Calculated properties

At the DFT-r2SCAN level, CeIr2 (space group Fd-3m) shows a B0 of 207 GPa.
According to DFT-r2SCAN, TiGeSb (space group #129) has a B0 of 107 GPa.
At the r2SCAN+rVV10 level, LuBiSe3 (space group R3m) shows a volumetric mass density of 7.45 g/cc, a formation energy ΔEcp relative to the most competing phases of 37 meV atom⁻¹ and a cohesion energy of 4.28 eV per atom.
According to r2SCAN+D4, ZrCl3 (space group P63/mcm) has an average volume per atom of 27.1 Å³/atom. In the lab, ZrCl3 (C2/m) shows a volume of 40.84 Å³/atom (diffraction).